The (11-20) surface of AlAs3Ga2 (space group P3m1) (film 6.0 angstroms in thickness) was studied in hybrid DFT (HSE06), where its calculated minimum vertical band gap equals 1.181 eV.
Within HSE06@PBE, the (110) surface of rock-salt CsI (film 13.9 angstroms in thickness) is found to have a calculated minimum vertical band gap of 4.290 eV. In the lab, bulk CsI (Pm-3m) shows a band gap of 6.2 eV.
Within r2SCAN0, the (010) surface of LiNa2O6Rh3 (space group C2/m) (film 14.1 angstroms in thickness) (remark: doubtful: the step to a band edge, which was taken from another method's bands, may not hold here) is found to have a calculated minimum vertical band gap of 2.245 eV.
Within HSE03, the (11-20) surface of AlGaNP (space group P3m1) (film 5.2 angstroms in thickness) is found to have a calculated minimum vertical band gap of 2.051 eV.
Within GLLB-SC, a two-dimensional crystal of PS3Zn (space group C2/m) (2-layer-thick film) is found to have a calculated minimum vertical band gap of 3.950 eV.
Within HSE06@PBE, Br2Cl3K5 (space group C2/m) is found to have a calculated minimum vertical band gap of 5.777 eV.
Within HSE06@PBE, the (010) surface of GeN2OSi (space group Cc) (film 8.5 angstroms in thickness) is found to have a calculated minimum vertical band gap of 3.807 eV.
The (010) surface of Ga3AlN3P (space group Cm) (6.7 Å film) was studied in hybrid DFT (HSE06), where its calculated minimum vertical band gap equals 2.675 eV.
Within HSE03, the (100) surface of GaO6Sr2Ta (space group I4/m) (film 8.3 angstroms in thickness) is found to have a calculated minimum vertical band gap of 4.255 eV.
Within hybrid DFT (HSE06), Ge2Si3Sn (space group Imm2) is found to have a calculated minimum vertical band gap of 0.915 eV.
The (010) surface of MgO2Sn (space group P21/m) (film 5.3 angstroms in thickness) was studied in DFT (r2SCAN), where its calculated minimum vertical band gap equals 1.775 eV.
Within DFT (PBE), CdMgS5Zn3 (space group R3m) is found to have a calculated minimum vertical band gap of 1.822 eV.
The (110) surface of S3SeSn2 (space group Imm2) (film 5.2 angstroms in thickness) was studied in HSE06@PBE, where its calculated minimum vertical band gap equals 2.089 eV.
Within DFT (PBE), the (010) surface of O5Ta2 (space group Pmmn) (film 19.7 angstroms in thickness) is found to have a calculated minimum vertical band gap of 1.998 eV. Measurements on bulk O5Ta2 (Amm2) find a band gap of 4.0 eV (powder, diffuse reflectance).
Within HSE06@PBE, Mo2STe3 (space group Cm) is found to have a calculated minimum vertical band gap of 1.363 eV.
SSeSn (space group Imma) was studied in DFT (LDA), where its calculated minimum vertical band gap equals 0.326 eV.
The (010) surface of GeN4Si2 (space group P21/m) (film 7.4 angstroms in thickness) was studied in PBE0@PBE, where its calculated minimum vertical band gap equals 3.012 eV.
The (11-20) surface of wurtzite ClCu (film 3.7 angstroms in thickness) was studied in hybrid DFT (HSE06), where its calculated minimum vertical band gap equals 3.324 eV. Experiment gives bulk ClCu (F-43m) a band gap of 3.4 eV.
Within PW91, the (11-20) surface of Cd2MgS4Zn (space group P3m1) (film 6.0 angstroms in thickness) is found to have a calculated minimum vertical band gap of 2.620 eV.
Within DFT (PBEsol), the (100) surface of GeSi (space group I-4m2) (H-terminated 7.9 Å slab) is found to have a calculated minimum vertical band gap of 1.035 eV.
Within DFT (LDA), alpha-AlF4Rb (space group P4/mbm) is found to have a calculated minimum vertical band gap of 6.394 eV.
The (001) surface of GaNbO4 (space group C2/m) (18.9 Å film) was studied in HSE06@PBE, where its calculated minimum vertical band gap equals 5.573 eV.
monoclinic O2Zr (space group P21/c) was studied in DFT (r2SCAN), where its calculated minimum vertical band gap equals 4.201 eV. When it is measured, the smallest direct gap is 5.3 eV (monoclinic, electron energy loss spectroscopy).
The (111) surface of cubic F2Sr (space group Fm-3m) (film 16.9 angstroms in thickness) was studied in PW91, where its calculated minimum vertical band gap equals 6.439 eV.
The (100) surface of GeO4Si (space group Cmmm) (film 6.1 angstroms in thickness) was studied in HSE06@PBE, where its calculated minimum vertical band gap equals 5.182 eV.
GeSe2Sn (space group Pmc21) was studied in HSE06@PBE, where its calculated minimum vertical band gap equals 1.200 eV.
The (11-20) surface of rosiaite-type CaO6Sb2 (film 8.0 angstroms in thickness) was studied in DFT (PBE), where its calculated minimum vertical band gap equals 1.700 eV.
Within r2SCAN+D3(BJ), AsIn2P (space group Pmn21) is found to have a calculated minimum vertical band gap of 0.333 eV.
Within HSE06@PBE, In2SeTe (space group Cm) is found to have a calculated minimum vertical band gap of 0.861 eV.
Within DFT (LDA), a two-dimensional crystal of alpha-OSn (space group P4/nmm) (layer count 1) is found to have a calculated minimum vertical band gap of 2.948 eV. Experimentally, bulk OSn (P4/nmm) has a smallest direct gap of 2.27 eV.
Within PBE0@PBE, the (11-20) surface of MgSe2Zn (space group P3m1) (film 6.2 angstroms in thickness) is found to have a calculated minimum vertical band gap of 4.102 eV.
A two-dimensional crystal of HfSe8Zr3 (space group Pmm2) (layer count 1) was studied in HSE06@PBE, where its calculated minimum vertical band gap equals 1.926 eV.